Computed values

According to PET-OMat-S (machine-learned potential), MoP (P-6m2) has a Hill-averaged shear modulus G$_H$ of 142.0 GPa, an isotropic Young's modulus in the Voigt–Reuss–Hill (VRH) scheme of 347.2 GPa, an elastic stiffness c11 of 325.4 GPa, an elastic stiffness c12 of 95.31 GPa, an elastic stiffness c13 of 146.4 GPa and an elastic stiffness c33 of 520.4 GPa. According to LDA (VWN), Ti$_2$MoVSi$_4$ (Pmm2, no. 25) has an electronic density of states near the Fermi level (within about 0.2 eV) of 0.602 states/eV per atom. According to AM05+U, NiO (R$\bar{3}$m, no. 166) (under biaxial strain of -1.5% in the (0001) plane) has a maximum site-projected spin moment of 1.665 Bohr magnetons. Measurements on unstrained NiO (NaCl type, rhombohedrally distorted, R-3m) find an ordered moment of 1.8 μB (for Ni). At the MACE-MPA-0 (machine-learned potential) level, FeB-type YNi (Pnma) shows an average volume per atom of 20 Å³ per atom. As measured, it has a volume of 20.34 Å³/atom (diffraction). According to MACE-MPA-0 (machine-learned potential), LaNi2Zn (P63/mmc) (+2.4% biaxial strain in the (0001) plane) has a total energy per atom referenced to zero strain of 8.326 meV atom⁻¹ and a mean in-plane stress (negative in compression) of 3.172 GPa. At the GGA-PBE level, Rb$_3$Cl$_2$Br (P$\bar{6}$m2, no. 187) shows a unit-cell parameter a of 4.668 angstrom, a c lattice constant of 12.52 angstrom, a ρ$_{calc}$ of 2.863 g/cm^3 and an average nearest-neighbor distance of 3.388 angstrom. According to GLLB-SC, AlBN2 (P3m1) (-1.5% biaxial strain in the (0001) plane) (remark: doubtful) has a m$_e$* of 1.07 mₑ. At the GGA-PBEsol level, ZnSiO$_3$ (Imm2, no. 44) (under biaxial strain of -1% in the (010) plane) shows a directionally averaged hole effective mass (harmonic mean) of 0.988 mₑ, a total energy per atom referenced to zero strain of 3.237 meV atom⁻¹ and a mean in-plane stress (negative in compression) of -5.675 GPa. At the PET-MAD-S 1.6 (machine-learned potential) level, NiSi2 (Fm-3m) (-3% uniaxial strain along [110]) shows a total energy per atom referenced to zero strain of 8.628 meV atom⁻¹ and a uniaxial stress σ (positive in tension) of -7.062 GPa. According to MACE-MPA-0 (machine-learned potential), NaLiTi$_4$O$_8$ (F$\bar{4}$3m, no. 216) (remark: without LO-TO splitting) has an ω$_{max}$(Γ) of 656 1/cm. At the PET-OMAD-S (machine-learned potential) level, Co$_3$Sn$_3$Si (Cm, no. 8) (under biaxial strain of +1% in the (001) plane) shows a total energy per atom referenced to zero strain of 1.724 meV atom⁻¹ and a mean in-plane stress (negative in compression) of 1.784 GPa. At the revTPSS level, Ag$_2$CoAl (P3m1, no. 156) (remark: doubtful) shows a net spin moment of 0.3 μB per atom. At the HSE level, NaLaAsI (P4/mmm, no. 123) shows a calculated bandgap of 0.6 eV. According to GGA-PBEsol, CdZnO$_2$ (R3m, no. 160) (strained +3.38% in shear between [11$\bar{2}$0] and [0001]) has an average nearest-neighbor distance of 2.017 angstrom, a minimum first-shell coordination distance d$_{min}$ of Zn of 1.938 angstrom and a first-shell Zn bond distance (max.) of 2.034 angstrom. At the GW (G0W0 from PBE) level, CuAu-ordered Ga2AsP (P-4m2) shows a calculated bandgap of 1.4 eV. Measurements on GaP0.5As0.5 (alloy, F-43m) find a band gap of 2.05 eV. At the MACE-MPA-0 (machine-learned potential) level, Mg4ReGa (F-43m) shows a min. optical phonon freq. at Γ (imag. as negative) of -144.2 1/cm.